Simulation summary

## antimonselite (antimony selenide)
PET-MAD, harmonic, on a structure that the potential relaxed and DFT didn't results
remark: without LO-TO splitting
highest-frequency Γ mode without LO–TO splitting: 222 1/cm
experimental value: highest zone-centre phonon = 213 cm⁻¹ (at 300 K, by Raman spectroscopy, on a single crystal)

## GdPt (Pnma)
HSE06 hybrid DFT results
cell length a: 7.122 Å
b: 4.562 Å
c: 5.600 Å
experimental value: a = 7.164, b = 4.458, c = 5.574 Å (diffraction, on the paper's own axes)

## tantalum pentachloride (TaCl5) (C2/m)
HSE06 hybrid DFT results
V/N: 35.8 Å³ per atom
experimental value: volume = 26.38 Å³/atom (193 K, diffraction)

## monoclinic magnesium tungstate
r²SCAN, under hydrostatic pressure results
B0: 149 GPa
experimental value: bulk modulus = 160 GPa (wolframite, powder, high-pressure x-ray diffraction)

## Co2Al5 (P63/mmc)
r²SCANh results
Debye temperature: 655 K
experimental value: Debye temperature = 601 K (single crystal, calorimetric, relaxation calorimetry)

## potassium ferrite (KFeO2) (Pbca)
PBE+D3 results
computed smallest direct band-gap energy Eg,dir: 1.69 eV

## iron(II) bromide (FeBr2) (P-3m1)
revTPSS results
V/N: 32.7 Å³ per atom
experimental value: volume = 25.63 Å³/atom (293 K, diffraction)

## HgCl (I4/mmm)
HSEsol results
remark: the highest of several in any direction
νLO(Γ): 297 1/cm